Within DFT-PBEsol, Mg₅Zr₄ in #139 (+2% biaxial strain in the (110) plane) is found to have a volume per atom of 23 Å³/atom.
Sc3Cu2Hg in P4/mmm was studied in DFT-HSE06, where its volume per atom equals 19 Å³/atom.
Within HSE06+D3(BJ), Ge₃Cl₈ in #219 is found to have a volume per atom of 30 Å³/atom.
Within DFT-HSE06, Be8CoIrAl2 in P-4m2 is found to have a volume per atom of 9 Å³/atom.
Within rVV10, C6H4S4 in P-1 (at 4 GPa) is found to have a volume per atom of 12 Å³/atom. Measurements on C6H4S4 (P-1) at ambient pressure find a volume of 14.46 Å³/atom (100 K, diffraction).
Within EAM (force field), Ta₂PdNi₃Al₂ in #156 is found to have a volume per atom of 15 Å³/atom.
Within HSE12s, Nb₂Co₂GaBi in #122 is found to have a volume per atom of 16 Å³/atom.
C₆H₈Al₂O₄ in #2 (at 6 GPa) was studied in rVV10, where its volume per atom equals 8 Å³/atom.